Compound  Space group  Case  Method  Remark  Result  expt.
Sc4AlN5  C2/m  -  HSE06  -  calculated bandgap 1.28 eV  -
zircon-type calcium chromate(VI)  -  -1.5% biaxial strain in the (001) plane  PBE  -  mean atomic volume 13.9 Å3/atom  unstrained CaCrO4 (I41/amd): volume 13.89 Å³/atom (diffraction)
Fe3Si  Pm-3n  -  PBEsol  doubtful: it includes the strain energy of another functional's geometry  formation energy per atom -0.30 eV atom⁻¹  Fe3Si (Fm-3m): formation enthalpy -93.8 kJ/mol (298 K)
Tl2CdGeTe4  I-42m  -2% uniaxial strain along [001]  PBE  -  wavenumber of the lowest-lying optical phonon at the Brillouin zone centre (negative if imaginary) 19.20 cm⁻¹  -
SnGeSi2O8  Cmm2  -  optB86b-vdW  -  harmonic average of the effective mass of holes over crystal directions 1.395 m0  -
Al  Fm-3m  -  PET-OMAD-S (machine-learned potential)  -  mean atomic volume 16.2 Å3/atom  volume 16.41 Å³/atom (diffraction)
BN  P-6m2  at 2 GPa  LDA  -  calculated bandgap 4.14 eV  BN (P-6m2) at ambient pressure: optical gap 6.04 eV (deep-UV cryogenic micro-photoluminescence of the exciton)
α-quartz SiO2  P3121  -1% biaxial strain in the (0001) plane  PBE+D3(BJ)  doubtful  harmonic average of the effective mass of holes over crystal directions 3.317 m0  -
ordered In0.5Al0.5N  P3m1  -  PET-OMAD-S (machine-learned potential)  -  mean atomic volume 12.9 Å3/atom  -
ordered Ta0.5Nb0.5W  C2/m  C2/m order with 67% unlike pairs  PBE  -  mean atomic volume 17.0 Å3/atom  -
GaB5N4As2  Amm2  -  GFN1-xTB (tight binding)  -  density of states N(E) averaged over approximately E_F ± 0.4 eV 0.120 states/eV per atom  -
MgCdHF3  Cmcm  +1.5% biaxial strain in the (001) plane  PBEsol  -  longest H bond length in the first coordination shell 1.793 Å; perpendicular strain ε_⊥ along the (001) normal -1.552 %  -
wurtzite MgTe  P63mc  -1.5% biaxial strain in the (0001) plane  MACE-MPA-0+D3(BJ) (machine-learned potential)  -  wavenumber of the lowest-lying optical phonon at the Brillouin zone centre (negative if imaginary) 31.25 cm⁻¹  -
ordered Ge0.1Si0.9  I-4  -  GLLB-SC  -  harmonic average of the effective mass of holes over crystal directions 0.231 m0  -
KBBF (KBe2BO3F2)  R32  -1.5% biaxial strain in the (0001) plane  r²SCAN  doubtful  harmonic average of the effective mass of holes over crystal directions 2.090 m0  -
eta-AuSn4  Ccce  -  PBE  -  a-axis length 6.670 Å; lattice constant b 11.96 Å; unit cell dimension c 6.555 Å; mass per unit volume 8.534 g cm⁻³; mean nearest-neighbour distance 2.906 Å; smallest first-neighbour distance of tin 2.906 Å  a = 6.547, b = 11.757, c = 6.496 Å (X-ray diffraction, on the paper's own axes); AuSn4 (η, PtSn4 type, Aea2): density 9.2 g/cm³
Ca3AsSb  Pm-3m  -2.4% uniaxial strain along [110]  PBEsol  -  wavenumber of the lowest-lying optical phonon at the Brillouin zone centre (negative if imaginary) -64.06 cm⁻¹  -
ZrAlB4  Pmmm  -  LDA  -  mean atomic volume 9.1 Å3/atom  -
ScGa3Al2N6  P3m1  -  PBEsol  -  harmonic average of the effective mass of holes over crystal directions 0.825 m0  -
CoCu  Pmm2  -  MEAM (force field)  -  Voigt–Reuss–Hill shear modulus 66.77 GPa; aggregate Young's modulus Y (VRH) 176.9 GPa; Poisson's ratio from the Hill-averaged bulk and shear moduli 0.325; longitudinal acoustic velocity (polycrystalline average) 5.424 km/s; polycrystalline transverse sound velocity 2.764 km/s; elastic Debye temperature θ_D 406.9 K  -
YAlN2  R3m  -  LAK  -  effective mass of electrons 0.27 m0  -
rock salt lanthanum monoantimonide  Fm-3m  at 0.5 GPa  AM05  -  density of states N(E) averaged over approximately E_F ± 0.2 eV 0.159 states/eV per atom; average v_F 5.110 10⁵ m/s  -
MgCdZn2O4  Pm  +2% uniaxial strain along [001]  PBE+D3  -  effective mass of electrons 0.17 m0  -
TiMoN  Imma  -0.5% uniaxial strain along [010]  PBEsol  -  a-axis length 4.145 Å; lattice constant b 4.232 Å; unit cell dimension c 8.052 Å; mass per unit volume 7.423 g cm⁻³; mean nearest-neighbour distance 2.024 Å; smallest first-neighbour distance of nitrogen 1.991 Å  -
In3GaSe3S  -  2D form, -1.5% biaxial strain in its plane  PET-OMAD-S (machine-learned potential)  -  energy relative to the unstrained structure 3.561 meV per atom; mean normal membrane stress (tension positive) -1.194 N/m  -
thallium monochloride  Fm-3m  +2.25% shear strain between [110] and [001]  revPBE  -  energy relative to the unstrained structure 0.283 meV per atom; shearing stress (τ) 0.107 GPa  -
ordered WTe1.5S0.5  -  2D form  PBEsol  doubtful  CBM depth below vacuum 3.89 eV  -
CoNiSi4  C2/m  -1.5% biaxial strain in the (001) plane  SevenNet-l3i5 (machine-learned potential)  -  energy relative to the unstrained structure 2.660 meV per atom; average of the two in-plane principal stresses (tension taken as positive) -2.150 GPa  -
Ca4NSbBr2  I-4m2  -  PBE+D3  -  formation energy per atom -1.42 eV atom⁻¹  -
Fe3CoPdNi  Amm2  -1.5% uniaxial strain along [001]  EAM (force field)  -  mean atomic volume 12.1 Å3/atom  -
SiGe2N4  P2_1/m  -  HSE06@PBE  -  calculated smallest valence-to-conduction band gap at the same k-point 4.309 eV  -
Mn3ZnN  Pm-3m  -  PET-OMat-S (machine-learned potential)  -  formation energy per atom -0.27 eV atom⁻¹  -